Simulation summary

Within r2SCAN, DyMn6Sn6 [P6/mmm] is found to have a cell volume per atom of 19.3 Å3/atom.

the thallium rhodium fluoride Tl3RhF6 [Fm-3m] was studied in r2SCAN+rVV10, where its cell volume per atom equals 18.1 Å3/atom.

Ag2BGaO4 [I-4] was studied in r2SCAN, where its cell volume per atom equals 11.2 Å3/atom.

Cu3PSSe3 [Cm] was studied in r2SCAN, where its cell volume per atom equals 19.6 Å3/atom.

Within r2SCAN, Ba4OP2 [Cmce] is found to have a cell volume per atom of 31.9 Å3/atom.

HfO2 (hafnia) [P42/nmc] was studied in r2SCAN, where its cell volume per atom equals 11.1 Å3/atom. Experiment gives HfO2 (P21/c) a volume of 11.53 Å³/atom (diffraction).

Within HSEsol, InSTe [P21/c] is found to have a cell volume per atom of 27.0 Å3/atom.

pyrochlore Y2Hf2O7 [Fd-3m] was studied in r2SCAN+rVV10, where its cell volume per atom equals 12.9 Å3/atom.

Within r2SCAN+rVV10, the erbium nickel telluride Er7Ni2Te2 [Imm2] is found to have a cell volume per atom of 24.9 Å3/atom. Measurements on it find a volume of 25.26 Å³/atom (110 K, diffraction).

Within r2SCAN, the lanthanum platinum zinc silicide La2Pt4ZnSi3 [P-4m2] is found to have a cell volume per atom of 18.5 Å3/atom.

ordered ZnTe0.2Se0.8 [I-4] was studied in r2SCANh, where its cell volume per atom equals 23.8 Å3/atom.

Within r2SCAN+rVV10, the lithium strontium bromide Li2SrBr4 [Pnma] is found to have a cell volume per atom of 24.9 Å3/atom.

Within r2SCAN+rVV10, SbSe2 [C2/m] is found to have a cell volume per atom of 27.4 Å3/atom.

Within r2SCAN, the hafnium tungsten silicide HfWSi [Pnma] is found to have a cell volume per atom of 16.4 Å3/atom.

intermetallic Ti3Bi2 [P4/nmm] was studied in r2SCAN, where its cell volume per atom equals 23.8 Å3/atom.

the zirconium nitride Zr4N3 [R-3m] was studied in r2SCAN, where its cell volume per atom equals 13.9 Å3/atom.

Within r2SCAN, the titanium niobium carbide TiNb2C2 [C2/c] is found to have a cell volume per atom of 12.9 Å3/atom.

Within r2SCAN+U, F6Mn4O [P42/nmc] is found to have a cell volume per atom of 12.0 Å3/atom.

the magnesium chromium vanadium selenide MgCr2V2Se8 [Imm2] was studied in r2SCAN, where its cell volume per atom equals 21.8 Å3/atom.

the calcium tin oxide CaSn2O3 [Pnma] was studied in HSE06, where its cell volume per atom equals 19.0 Å3/atom.

BeGa2Te4 [I-4] was studied in r2SCANh, where its cell volume per atom equals 28.8 Å3/atom.

Within r2SCAN, intermetallic Fe5Co6Al [Immm] is found to have a cell volume per atom of 11.4 Å3/atom.

AsTeTi [Immm] was studied in r2SCAN+rVV10, where its cell volume per atom equals 20.0 Å3/atom. As measured, it has a volume of 20.00 Å³/atom (153 K, diffraction).

Within r2SCAN+rVV10, HfSSe [P3m1] is found to have a cell volume per atom of 23.8 Å3/atom.